CaAl2Si2O7(OH)2·H2O [Cmcm] by LAK -> unit-cell edge length a 5.843 Å, cell length b 8.841 Å, unit cell dimension c 13.174 Å; vs lab value: a = 5.85, b = 8.79, c = 13.122 Å (295 K, diffraction, on the paper's own axes)
orthorhombic Ga₂Sn₂S₅ [Pna2₁], at the r²SCAN equilibrium geometry by HLE17 -> theoretical electronic band gap 2.37 eV; vs lab value: Ga2Sn2S5 (orthorhombic): band gap 2.02 eV